Simulation summary

We ran GGA-PBE on Hf2TiVO8 (P2/m) and found that its shortest bond length from O to its first coordination sphere is 1.908 angstrom and its largest O–ligand distance in the first coordination shell is 2.118 angstrom.

When WMoS4 (Pm) (+1.5% biaxial strain in the (001) plane) is calculated with GW (G0W0@PBEsol), the calculated band gap Eg is 1.15 eV. Experimentally, unstrained WMoS4 (alloy, P63/mmc) has a band gap of 1.4 eV (photoluminescence at ambient conditions).

We ran PET-OMAD-S+D3(BJ) (machine-learned potential) on HgCdSe2 (P3m1) (+1.5% shear strain between [1-100] and [0001]) and found that its min. optical phonon freq. at Γ (imag. as negative) is 18.38 cm⁻¹.

When V4Co4N (Imm2) (-3% uniaxial strain along [010]) is calculated with GGA-PBEsol, the a-axis lattice constant is 5.779 angstrom, the b is 6.116 angstrom, the length of lattice vector c is 5.454 angstrom, the calculated density is 7.814 g/cm³, the mean nearest-neighbour (NN) spacing is 2.005 angstrom and the shortest bond length from N to its first coordination sphere is 1.823 angstrom.

When cubic LaAlO3 (at 2 GPa) is calculated with r²SCAN (remark: doubtful: it includes the strain energy of another functional's geometry), the enthalpy with the Imma phase taken as zero is 1.330 meV per atom.

When Ga2AlP3 (C222) (+3% biaxial strain in the (010) plane) is calculated with GFN1-xTB (tight binding), the strain energy is 12.11 meV per atom and the mean in-plane normal stress in the tension-positive convention is 2.838 GPa.

When TaNb3P4 (Pmm2) is calculated with PET-MAD-S 1.6 (machine-learned potential) (remark: without LO-TO splitting), the highest Γ-point phonon frequency is 414 cm⁻¹.

We ran GGA-PBEsol on Ta3VSe10 (Cm) (-1% biaxial strain in the (001) plane) and found that its volume per atom is 27.9 A^3/atom.

We ran LDA on 1T-TiSe2 (-2.4% biaxial strain in the (0001) plane, other dimensions held) and found that its DOS near EF (about ±0.2 eV) is 0.340 states/eV per atom, its mean magnitude of the group velocity on the Fermi surface is 4.757 10⁵ m/s, its strain energy is 11.88 meV per atom and its mean in-plane normal stress in the tension-positive convention is -4.191 GPa.

When rocksalt ScN (+4.5% biaxial strain in the (001) plane) is calculated with SevenNet-0 (machine-learned potential), the volume per atom is 12.2 A^3/atom. Experimentally, unstrained ScN (Fm-3m) has a volume of 10.94 Å³/atom (diffraction).

When hexagonal-diamond Ge (P63/mmc) (-3% biaxial strain in the (0001) plane) is calculated with PBE+rVV10L, the volume per atom is 22.7 A^3/atom. Experimentally, unstrained Ge (Fd-3m) has a volume of 22.63 Å³/atom (diffraction).

When K3MoBr6 (Fm-3m) is calculated with LAK (remark: doubtful: the result may have an error that comes from the set-up or the analysis), the conduction-band effective mass is 1.01 m₀.